DFT results

DFT-PBEsol gives InAl5As6 (P3m1) (+1.2% shear, axes [1-100] and [11-20]) a mh* (harmonic average over directions) of 0.245 mₑ, an energy difference ΔE with respect to the unstrained lattice of 0.431 meV per atom and a τ of 0.483 GPa.
DFT-PBEsol predicts that GeSi3C3Sn (C2) ((001)-plane biaxial strain: +4.5%, cell clamped out of plane) (remark: doubtful: the gap is so narrow that the bands may be inverted) has an electron effective mass m* of 0.20 mₑ.
PET-OMat-S (machine-learned potential) gives TaRuCo2 (P4/mmm) a bulk modulus K of 236 GPa.
revPBE gives ordered Cd0.5Zn0.5O (P3m1) ((0001) in-plane biaxial strain of -1.5%) (remark: doubtful: so small a gap may close between the k-points) a calculated bandgap of 0.1 eV.
DFT-PBE predicts that ScAlN2 (C2/m) (+1.6% biaxial strain in the (010) plane) has an average volume per atom of 10 Å^3/atom.
RPBE predicts that BeHg3S3Se (R3m) has an average volume per atom of 25 Å^3/atom.
vdW-DF predicts that ordered Sb2Se0.5S0.5 (P-3m1) has an E_form of -0.1 eV atom⁻¹.
DFT-PBEsol gives R-phase BiFeO3 a cell length a of 5.545 Å, a lattice constant c of 13.63 Å, a mass density of 8.586 g/cm^3, an average nearest-neighbor distance ⟨dNN⟩ of 2.011 Å, a shortest center-to-vertex distance in the Bi coordination polyhedron of 2.308 Å and a longest Bi bond length in the first coordination shell of 2.439 Å. Experimentally, it has a = 5.578, c = 13.862 Å (rhombohedral, powder, XRD Rietveld) and a density of 8.331 g/cm³ (perovskite, from unit-cell volume).
GFN1-xTB (tight binding) predicts that 21R-SiC (R3m) (+0.75% uniaxial strain along [1-100]) (remark: doubtful) has an electron effective mass m* of 0.57 mₑ. When unstrained SiC (alpha, wurtzite, P63mc) is measured, the electron mass is 0.6 m_e (300 K).
Vashishta (force field) predicts that orthorhombic tridymite (SiO2) (C2221) has an average volume per atom of 14 Å^3/atom. Measurements on SiO2 (C2221) find a volume of 15.08 Å³/atom (diffraction).
DFT-r2SCAN predicts that K2PtC2 (P-3m1) (+3% axial strain in the [11-20] direction) (remark: doubtful) has a mh* (harmonic average over directions) of 0.472 mₑ.
DFT-r2SCAN gives Sr3V2O8 (R-3m) a calculated gap between occupied and unoccupied bands at the sampled k-points (may overestimate the band gap, reported as 0 below 0.1 eV) of 3.80 eV.
DFT-PBEsol gives HfC (P6_3/mmc) (in the HfN lattice) (remark: doubtful) a ⟨vF⟩ of 4.681 10⁵ m/s.
DFT-PBE gives InNaO (P4/mmm) an E_form of -0.9 eV atom⁻¹.
r2SCAN+D4 predicts that AlGaO3 (R3c) ((11-20) in-plane biaxial strain of -2%) has a calculated bandgap of 4.9 eV. In the lab, AlGaO3 (alloy, R-3c) shows a band gap of 6.45 eV (film, XPS energy-loss onset).
DFT-PBE predicts that Ca6TiO8 (Fm-3m) (remark: doubtful: it includes the strain energy of another functional's geometry) has an E_form of -3.0 eV atom⁻¹.
GFN1-xTB (tight binding) predicts that Bi4TeSe3 (R-3m) (-1% biaxial strain in the (0001) plane) has an energy difference ΔE with respect to the unstrained lattice of 2.003 meV per atom and a half-trace of the in-plane stress tensor (compression negative) of -1.083 GPa.
PBE+D3(BJ) predicts that ordered NbSTe0.5Se0.5 (R3m) ((0001) in-plane biaxial strain of -1.5%) has an average volume per atom of 20 Å^3/atom.
DFT-r2SCAN predicts that Hf2ZrTaSe8 (P2/m) (+0.5% axial strain in the [010] direction) has a calculated bandgap of 0.0 eV.
DFT (LDA) predicts that Se (P3_121) ((0001) in-plane biaxial strain of -2%) has a calculated Eg (direct) of 0.203 eV. Experimentally, unstrained Se (P3221) has a smallest direct gap of 1.95 eV (at an unstated temperature).
DFT-PBEsol gives cubic Laves phase YAl2 ((001)-plane biaxial strain: +1.5%, cell clamped out of plane) an average nearest-neighbor distance ⟨dNN⟩ of 2.936 Å, a shortest center-to-vertex distance in the Al coordination polyhedron of 2.781 Å and a longest Al bond length in the first coordination shell of 2.802 Å.
Tersoff (force field) predicts that Ge5Si (Imm2) (-3% [100] uniaxial strain, lateral dimensions fixed) (remark: without LO-TO splitting) has a highest Γ-point phonon frequency of 444 1/cm.
DFT-PBE gives ordered Ta1.5Nb0.5O5 (Pmm2) (+4.5% [001] uniaxial strain, lateral dimensions fixed) a mh* (harmonic average over directions) of 2.142 mₑ, an energy difference ΔE with respect to the unstrained lattice of 21.58 meV per atom and a uniaxial stress σ (positive in tension) of 7.490 GPa.
PET-OMat-S+D3(BJ) (machine-learned potential) predicts that AlB5N3As3 (C2) has an E_form of -0.2 eV atom⁻¹.